First-principles data

[HSE06+D3] rock-salt MgS (Fm-3m): volume = 16.7 Å³/atom; vs experimental value: volume = 17.61 Å³/atom (diffraction)
[PBE+D3] face-centered cubic Pd: volume = 14.7 Å³/atom; vs experimental value: volume = 14.75 Å³/atom (diffraction)
[DFT-LDA] BaGa2Ge2O8 (No. 14): volume = 15.1 Å³/atom; vs experimental value: volume = 15.61 Å³/atom (diffraction)
[r2SCAN+D3] K3B6O10Cl (No. 160): volume = 12.8 Å³/atom; vs experimental value: volume = 12.91 Å³/atom (293 K, diffraction)
[PBE0] beta-GaS: volume = 24.2 Å³/atom; vs experimental value: volume = 21.57 Å³/atom (diffraction)
[optB88-vdW] La10OSe14 (No. 142): volume = 27.0 Å³/atom; vs experimental value: volume = 26.52 Å³/atom (153 K, diffraction)
[BEEF-vdW] Li2Pt3B (No. 212): volume = 13.5 Å³/atom; vs experimental value: volume = 12.84 Å³/atom (diffraction)
[PET-MAD (a learned potential that was trained on r2SCAN), at its own relaxed structure and not DFT's] cubic GaAs: volume = 22.8 Å³/atom; vs experimental value: volume = 22.59 Å³/atom (diffraction)